| Compound | Space group | Case | Theory | Remark | Result | observed |
|---|---|---|---|---|---|---|
| ZnO | P3m1 | +2.4% biaxial strain in the (0001) plane | r2SCAN+D3(BJ) | - | calculated energy gap 1.18 eV | unstrained ZnO (P63mc): band gap = 3.2 eV (300 K) |
| MoCs2Br5I | I4mm | -2.25% biaxial strain in the (001) plane, other dimensions held | DFT (r2SCAN) | - | D(E) averaged from about 0.2 eV below to about 0.2 eV above E_F 0.616 states/eV per atom; spin polarization near the Fermi level 100 %; largest local magnetic moment (spin contribution) 1.800 Bohr magnetons | - |
| SnPbSSe | Pmm2 | - | rVV10 | doubtful | harmonic mean of the directional hole effective masses 0.226 mₑ | - |
| ZnAu5Sr | I-4m2 | - | DFT (PBEsol) | - | optical reflectance for 589 nm light 69.64 %; refractive index n (λ = 589 nm) 1.825; k at 589 nm 4.008; k at 193 nm 1.520 | - |
| Ni7W6 | R-3m | +0.5% biaxial strain in the (0001) plane | MEAM (force field) | - | E(ε) − E(0) 159.0 meV atom⁻¹; mean biaxial stress (tension positive) -7.949 GPa | - |
| Zn2MgSe2Te | P3m1 | - | r2SCAN0 | - | calculated energy gap 2.33 eV | - |
| C5H10N10O2 | P-1 | at 1 GPa | DFT (LDA) | doubtful | average electron effective mass 5.47 mₑ | - |
| CsAlS2 | R-3m | - | DFT (r2SCAN) | - | average electron effective mass 0.45 mₑ | - |
| C18H10Cl2O2S2 | P-1 | - | DFT (LDA) | - | calculated minimum direct energy gap 1.272 eV | optical gap = 2.08 eV (295 K, optical spectroscopy) |
| MoV2S2Se4 | P3m1 | - | rVV10 | - | D(E) averaged from about 0.2 eV below to about 0.2 eV above E_F 0.180 states/eV per atom; spin polarization near the Fermi level -35.21 %; largest local magnetic moment (spin contribution) 0.931 Bohr magnetons | - |
| GaKS2 | I-42d | - | hybrid DFT (HSE06) | - | calculated minimum direct energy gap 3.772 eV; harmonic mean of the directional hole effective masses 0.820 mₑ | - |
| Ni3PdTi2HfP4 | Pm | - | AM05 | - | calculated energy gap 0.00 eV | - |
| CuMoO4 | Cmmm | - | DFT (PBEsol) | doubtful | bulk modulus 105 GPa | CuMoO4 (γ, P-1): bulk modulus = 62 GPa (second-order Birch-Murnaghan fit, B' fixed at 4, high-pressure powder XRD) |
| AlCuAgNi | Pmmm | - | mBEEF | - | V/N 13.0 Å^3/atom | - |
| Al4AuNiSr2 | Amm2 | -1% biaxial strain in the (001) plane | DFT (PBEsol) | - | V/N 21.2 Å^3/atom | - |
| RuCs2F6 | P-3m1 | - | DFT (r2SCAN) | - | V/N 18.6 Å^3/atom | - |
| Ta2S8ICl | C2 | - | rev-vdW-DF2 | - | V/N 23.7 Å^3/atom | - |
| Zr8C4S | P-4m2 | - | DFT (r2SCAN) | - | V/N 17.0 Å^3/atom | - |
| AlIn4P3SbAs | Cc | P1 order with 100% unlike pairs | PET-MAD-S 1.6 (machine-learned potential) | - | V/N 26.8 Å^3/atom | - |
| Cu2PtCo3 | Amm2 | - | OFR2 | - | calculated energy gap 0.00 eV | - |
| Ti2ZrN3 | I4/mmm | -0.75% uniaxial strain along [110] | DFT (r2SCAN) | - | average lateral strain 0.163 % | - |
| Mo4Ti5 | P-3m1 | -1.2% biaxial strain in the (10-10) plane | DFT (PBEsol) | - | D(E) averaged from about 0.2 eV below to about 0.2 eV above E_F 1.192 states/eV per atom; E(ε) − E(0) 2.613 meV atom⁻¹; mean biaxial stress (tension positive) -2.530 GPa | - |
| SF6 | Im-3m | at 6 GPa | rev-vdW-DF2 | - | V/N 11.3 Å^3/atom | SF6 (C2/m) at ambient pressure: volume = 12.64 Å³/atom (diffraction) |
| Al3In5PSb7 | Pmm2 | - | PET-OMAD-S (machine-learned potential) | - | enthalpy of formation -0.09 eV atom⁻¹ | - |
| Ta5Mn4Ni | P4/mmm | +2% biaxial strain in the (001) plane | hybrid DFT (HSE06) | - | D(E) averaged from about 0.2 eV below to about 0.2 eV above E_F 0.371 states/eV per atom; E(ε) − E(0) 15.54 meV atom⁻¹; mean biaxial stress (tension positive) 8.630 GPa | - |
| C12H4Br4O2 | P21/c | at 4 GPa | HSE06+D3(BJ) | - | calculated minimum direct energy gap 1.546 eV | - |
| InMnNb | P63/mmc | - | hybrid DFT (HSE06) | - | calculated energy gap 0.00 eV | - |
| PtIrBaO6 | P312 | - | DFT (LDA) | - | magnetic moment per atom 0.26 μ_B/atom | - |
| HfCaN2O8 | P-3 | - | DFT (r2SCAN) | doubtful | harmonic mean of the directional hole effective masses 1.770 mₑ | - |
| Ni2La3S6 | I4/mmm | - | optB86b-vdW | - | D(E) averaged from about 0.4 eV below to about 0.4 eV above E_F 0.640 states/eV per atom | - |
| C2H10N2S5 | P21212 | - | r2SCAN+D3(BJ) | - | theoretical density 1.473 g/cm^3; avg. NN distance r_NN 1.274 Å; a 9.590 Å; unit cell dimension b 12.11 Å; c 4.317 Å; average S-site bond length (first coordination sphere) 1.580 Å | - |
| Ba2Fe2OSe2Cl2 | I4/mmm | - | DFT (LDA) | doubtful: it includes the strain energy of another functional's geometry | enthalpy of formation -1.45 eV atom⁻¹ | - |